Simulation summary

The (001) surface of monoclinic Ba5Bi2O2 (C2/m, No. 12) (15.5 Å thick layer) was studied in LDA, where its E_vac − E_CBM equals 1.04 eV.

The neutral point defect Vac_Al in rhombohedral Ti5Al2C2N (R-3m, No. 166) (40-atom simulation cell) was studied in r2SCAN+D3(BJ)-ATM, where its average DOS within approximately ±0.4 eV of the Fermi level equals 0.443 states/eV per atom.

trigonal CaIr2O6 (P-31m, No. 162) was studied in PBEsol, where its theoretical VBM–CBM gap equals 0.00 eV.

Within HSE06, the (10-10) surface of rhombohedral SrIrRh2Ga4 (R-3m, No. 166) (6.1 Å thick layer) is found to have a work function of 3.83 eV.

Within HSE06, the (110) surface of monoclinic Sr2Ta2O7 (strontium pyrotantalate) (C2/m, No. 12) (11.2 Å thick layer) is found to have a specific surface energy of 0.55 J m⁻².

Within HSE06, the point defect S_N (site 5 of 6) in monoclinic Zn3Al2Zr3N8 (Cm, No. 8) (1-in-16 replacement) is found to have a theoretical max. energy gap near EF of 2.375 eV and a theoretical energy gap between occupied and unoccupied states of 0.000 eV.

monoclinic GeBiSbTe4 (Pm, No. 6) was studied in LDA, where its theoretical smallest valence-to-conduction band gap at the same k-point equals 0.288 eV. In experiments on GeBiSbTe4 (trigonal, R-3m), the band gap is 0.2 eV.

The neutral point defect Zr_Ge in orthorhombic ZrTiGeSi3 (C222_1, No. 20) (36-atom simulation cell) was studied in PBEsol, where its average DOS within approximately ±0.4 eV of the Fermi level equals 0.413 states/eV per atom.

The (100) surface of orthorhombic Rh5Ge2Si (Pbam, No. 55) (8.1 Å thick layer) was studied in PBEsol, where its specific surface energy equals 1.90 J m⁻².

Within r2SCAN, the (11-20) surface of SnGe3S2Se2 (R3m) (7.8 Å film) is found to have an E_vac − E_CBM of 3.95 eV.

The point defect Y_Sr in orthorhombic SrCaHgP2 (Cmc2_1, No. 36) (1-in-6 replacement) was studied in MACE-MPA-0 (machine-learned potential), where its ΔE_sub equals 0.16 eV.

Within PET-OMat-S (machine-learned potential), tetragonal SrNi4P2 (P4_2/mnm, No. 136) is found to have a bulk elastic modulus of 132 GPa.

The neutral point defect Vac_Sr in cubic BaSrSi (F-43m, No. 216) (24-atom simulation cell) was studied in N12, where its total spin magnetic moment of the cell equals 2 μ_B and its largest on-site spin moment equals 0.119 μ_B.

The (001) surface of tetragonal KBH4 (potassium tetrahydridoborate) (P4_2/nmc, No. 137) (6.5 Å thick layer) was studied in MS2 (remark: doubtful: it includes the strain energy of another functional's geometry), where its specific surface energy equals 0.13 J m⁻².

Within MS2, monoclinic SrVSbO6 (Cm, No. 8) (remark: doubtful) is found to have a me* of 3.69 m_e.

The (100) surface of tetragonal Ca4Pd2N (I4/mmm, No. 139) (4.7 Å thick layer) was studied in r2SCAN, where its theoretical VBM–CBM gap equals 0.00 eV.

Within r2SCAN+D3(BJ), the neutral point defect Vac_Se (next to 2 Hf and 1 Ta) in triclinic TiHfTaSe6 (P1, No. 1) (36-atom simulation cell) is found to have an average outward displacement of the defect's nearest neighbors of 0.330 Å and a largest host-atom relaxation distance of 0.391 Å.

Within LDA, the (001) surface of orthorhombic V2Pt (Fmmm, No. 69) (11.7 Å thick layer) is found to have a work function of 5.11 eV.

The neutral point defect Vac_Ga in monoclinic CsGaSe2 (C2/c, No. 15) (32-atom simulation cell) was studied in r2SCAN, where its theoretical max. energy gap near EF equals 1.831 eV and its theoretical energy gap between occupied and unoccupied states equals 0.145 eV.

rhombohedral Mo7Cr (R-3m, No. 166) was studied in r2SCAN+rVV10, where its average DOS within approximately ±0.4 eV of the Fermi level equals 0.667 states/eV per atom.

The (101) surface of tetragonal YGa6 (P4/nbm, No. 125) (4.6 Å thick layer) was studied in HSE06, where its theoretical VBM–CBM gap equals 0.00 eV.

orthorhombic Ga3Al2P3Sb2 (Imm2, No. 44) was studied in HISS, where its me* equals 0.37 m_e.

A vanadium-on-La substitution in rhombohedral perovskite lanthanum aluminium oxide (1-in-8 replacement) was studied in TM (remark: doubtful), where its theoretical max. energy gap near EF equals 1.892 eV. Experimentally, undoped LaAlO3 (R-3c) has a band gap of 5.6 eV (single crystal, optical measurement).

The (110) surface of tetragonal Ti2TaIr (P4/mmm, No. 123) (6.5 Å thick layer) was studied in PBEsol, where its theoretical VBM–CBM gap equals 0.00 eV.